Crystal  Space group  System  measured  Functional  Remark  Result
O1-NiO₂  -  two-dimensional crystal, 3L  -  r2SCAN+rVV10  -  cleavage energy 0.39 J/m²
TiSTe  P3m1  two-dimensional crystal, 2L  -  r2SCAN+D3(BJ)  -  electronic density of states near the Fermi level (within about 0.2 eV) 0.305 states/eV per atom
ordered GeSe₀.₇₅Te₀.₂₅  -  Ga incorporated on the Ge sublattice (next to 2 Se and 1 Te) in a sheet, 1 out of 16  -  WC  doubtful  vacuum work function 4.46 eV
wurtzite AlSb  P6₃mc  (11-20) slab, 13.1 Å thick  AlSb (phase not stated): ionisation energy 5.22 eV (photothreshold)  RPBE  -  ionisation energy 4.82 eV
zinc-blende GaP  F-43m  (110) slab, 11.7 Å thick  electron affinity 3.74 eV ((110) face, photoemission ionisation energy less the band gap)  r2SCAN+rVV10  -  conduction band minimum below the vacuum level 4.20 eV
InGaAsSb  P3m1  neutral Sb-on-Ga antisite, 36-atom cell  -  r²SCAN  doubtful  net μ_spin per cell 0.250 μ_B; largest local spin magnetic moment μ_spin 0.027 μ_B
FeSi-type CrSi  -  (001) slab, 9.2 Å thick  -  LDA  doubtful: it includes the strain energy of another functional's geometry  surface formation energy 2.60 J/m²
InP₃O₉  Cc  -  density 3.44 g/cm³ (monoclinic, calculated from lattice parameters)  GGA-PBE  -  unit-cell parameter a 13.81 Å; unit-cell parameter b 6.694 Å; c lattice constant 9.849 Å; ρ 3.227 g/cc; ⟨dNN⟩ 1.572 Å; lattice parameter β (conventional cell) 127.4 degrees
ScAlSe₃  P3m1  -  -  r2SCAN+D3(BJ)  -  volume 24.4 Å³ per atom
double perovskite MgLa₂TiO₆  -  -  volume 12.10 Å³/atom (diffraction)  SevenNet-0 (machine-learned potential)  -  volume 12.5 Å³ per atom
Ru₃Ir₅  Amm2  Cu incorporated on the Ru sublattice (site 1 of 3), 8.33% Cu doping  -  GGA-PBEsol  -  electronic density of states near the Fermi level (within about 0.4 eV) 0.970 states/eV per atom
SnS₂  -  neutral antisite S on the Sn sublattice in a sheet, supercell of 36 atoms, under tin-rich conditions  -  r²SCAN  doubtful: it includes the strain energy of another functional's geometry  formation energy 4.13 eV
Fe₆ZnHgC₂  Fm-3m  -  -  GGA-PBEsol  -  magnetic moment per atom 0.86 μ_B/atom
Fe₂PtNi  P2/m  Al incorporated on the Fe sublattice (next to 6 Fe, 4 Ni and 2 Pt), 1 out of 16  -  GGA-PBE  -  electronic density of states near the Fermi level (within about 0.4 eV) 0.981 states/eV per atom; spin polarisation near the Fermi level -52.50 %; net μ_spin per cell 47.92 μ_B; largest local spin magnetic moment μ_spin 2.850 μ_B
Pb₂CdHg₃Se₂Te₄  Cm  -  -  GGA-PBEsol  -  average electron effective mass 0.20 m0
ordered MnSi₀.₅Ge₀.₅  P2₁  (100) slab, 13.7 Å thick  -  PET-OMat-S (machine-learned potential)  -  surface formation energy 1.44 J/m²
Pt2Mo-type VNi2  Immm  -  -  rev-vdW-DF2  -  electronic density of states near the Fermi level (within about 0.2 eV) 0.868 states/eV per atom; avg. Fermi velocity vF 3.486 10⁵ m/s
zircon-type LuPO₄  -  (110) slab, 9.6 Å thick  -  GGA-PBEsol  -  conduction band minimum below the vacuum level 2.87 eV
1T-SnSSe  -  two-dimensional crystal, 4L  -  PBE+D3(BJ)  -  ⟨dNN⟩ 2.639 Å; vertical distance between the top and bottom atoms 20.88 Å; mean interlayer distance 5.934 Å
KNaTaNbO₆  Pmmm  -  -  LDA  doubtful: it includes the strain energy of another functional's geometry  formation energy from the elements -2.93 eV/atom
AlNbTe₄  P2/m  two-dimensional crystal, 1L  -  LDA  doubtful: it includes the strain energy of another functional's geometry  formation energy from the elements -0.22 eV/atom
ordered ZnS₀.₂Se₀.₈  I-4m2  (100) slab, 5.9 Å thick  -  PET-MAD-S 1.6 (machine-learned potential)  -  surface formation energy 0.49 J/m²
NaAsF₆  Fm-3m  (001) slab, 12.1 Å thick  -  LDA  -  calculated minimum vertical band gap 4.927 eV
HfZrCN  R3m  -  -  MACE-MPA-0 (machine-learned potential)  -  volume 12.3 Å³ per atom